AuCuI2 [R3m], under 1.5 GPa pressure by PBE → average volume per atom 30 Å3/atom
Cr2Bi [I4/mmm] by PBEsol (remark: doubtful) → average volume per atom 17 Å3/atom
cubic CsGeI3 [Pm-3m] by PBEsol+D3(BJ) → average volume per atom 38 Å3/atom [observed: CsGeI3 (R3m): volume 42.79 Å³/atom (293 K, diffraction)]
Sr2LaTaP4 [C2/m] by PBEsol → average volume per atom 24 Å3/atom
Sn2GeSi [Pmm2], -1.5% biaxial strain in the (001) plane by GFN1-xTB (tight binding) → average volume per atom 27 Å3/atom
RuCu2 [Fm-3m] by PBEsol → average volume per atom 15 Å3/atom
CoPd2Si6 [P-3m1] by MACE-MPA-0 (machine-learned potential) (remark: doubtful: it relaxed to a cell whose proportions differ from the given one's by over 8%) → average volume per atom 15 Å3/atom
SiGe [P3m1] by PBEsol → average volume per atom 21 Å3/atom
Ti4Fe2O [C2/m], +0.5% biaxial strain parallel to (001) by PBE (remark: doubtful) → average volume per atom 13 Å3/atom [observed: unstrained Ti4Fe2O (Fd-3m): volume 12.82 Å³/atom (diffraction)]
Ca4VNbO8 [Cmmm] by PBE+U → average volume per atom 13 Å3/atom
Na4Ag2Co3O6 [C2/c] by PBE+U → average volume per atom 13 Å3/atom
Al3NO3 [R-3m], under uniaxial strain of -1% in the [0001] direction by PBEsol → average volume per atom 9 Å3/atom
KYS2 [R-3m] by PBEsol → average volume per atom 25 Å3/atom [observed: volume 25.54 Å³/atom (293 K, diffraction)]
ordered Ge0.25Si0.75 [C2], -1.5% biaxial strain parallel to (001) by MACE-MPA-0 (machine-learned potential) → average volume per atom 22 Å3/atom
Al2GaP2As [Imm2] by GFN1-xTB (tight binding) → average volume per atom 22 Å3/atom
TiAl [P4/nmm], +2% uniaxial strain along [110] by PET-MAD-S 1.6 (machine-learned potential) (remark: doubtful: it relaxed to a cell whose proportions differ from the given one's by over 8%) → average volume per atom 17 Å3/atom
argutite (GeO2), under 12 GPa pressure by PBEsol+D3(BJ) → average volume per atom 9 Å3/atom [observed: GeO2 (P42/mnm) at ambient pressure: volume 9.23 Å³/atom (diffraction)]
ordered Cd0.2Zn0.8Te [R3m] by Stillinger-Weber (force field) → average volume per atom 29 Å3/atom
tetragonal PbTiO3 by PBEsol+U → average volume per atom 12 Å3/atom [observed: volume 12.62 Å³/atom (298 K, diffraction)]
Au2CuGe3 [P-3m1], +1.5% biaxial strain parallel to (0001) by r2SCAN+D3(BJ) → average volume per atom 18 Å3/atom
Li3Cd [Fm-3m], +1.5% uniaxial strain along [111] by PET-OMAD-S (machine-learned potential) → average volume per atom 18 Å3/atom
TaIrO4 [P21/c] by r2SCAN → average volume per atom 10 Å3/atom
AgNiCu2Al4 [Pmmm] by PBE → average volume per atom 14 Å3/atom
orthorhombic ZnGeN2, +1.5% biaxial strain parallel to (001) by LDA → average volume per atom 11 Å3/atom [observed: unstrained ZnGeN2 (Pna21): volume 11.40 Å³/atom (diffraction)]